When C8H8N18O8 (P-1) is measured, the volume is 10.31 Å³/atom (85 K, diffraction). r2SCAN+D4 predicts that triclinic C8H8N18O8 (space group P-1, triclinic) has a V/N of 10 Å³/atom.
r2SCAN predicts that triclinic Bi1 Ge2 Sb1 Te5 (space group P1, triclinic) has a V/N of 33 Å³/atom.